r²SCAN gives NaTiH4 (space group P4/mmm) a largest atomic moment of 0.44 μB, a magnetisation of 0.00 T, a size of the spin polarisation at Fermi level of 0.0 % and a lead of parallel spins over the best other order of -24 meV per magnetic atom. GGA-PBEsol gives Ti3Ru (space group Fm-3m) a calculated band gap of 0.00 eV. LDA against the same mixture predicts that Ta4MnB5 (space group Cmcm) (compare: mixture) has an energy in LDA above the mixture of its competing phases of 42 meV per atom. r²SCAN predicts that Cr2GeAsO8 (space group Imm2) has an energy of formation of -1.90 eV/atom. r²SCAN gives TlCa2BiO6 (space group P2_1/c) a bulk modulus of 124 GPa. r2SCAN+rVV10 predicts that NaZnAs (space group P-6m2) has a Debye mean of the sound speeds of 2.10 km/s, a highest sound speed in any direction of 5.84 km/s, a lowest sound speed in any direction of 1.15 km/s, an acoustic impedance of a polycrystal of 16.8 MRayl and a least lattice thermal conductivity at 300 K by Cahill's model of 0.57 W/(m K). GGA-PBE predicts that Ac2GeCl2 (space group P-3m1) has a net moment of 0.00 μB/atom. r2SCAN+U predicts that Sr2FeMoO6 (strontium iron molybdate) (space group C2/m) has a density of 5.61 g/cm³. As measured, Sr2FeMoO6 (double perovskite, P4/mmm) has a density of 5714 kg/m³. PBE+U gives FeF2 (space group C2/m) an energy of formation of -2.57 eV/atom. As measured, FeF2 (P42/mnm) has a formation enthalpy of -712 kJ/mol (298 K, thermochemical tables). r²SCAN gives W3Mn3B4 (space group Amm2) a volume of 10.3 Å³/atom. r2SCAN+U gives CdI2-type cobalt(IV) oxide a shear modulus of 35 GPa and a Young's modulus of 87 GPa. HSE gives Ag3AsO4 (silver orthoarsenate) (space group R3c) a net moment of 0.00 μB/atom.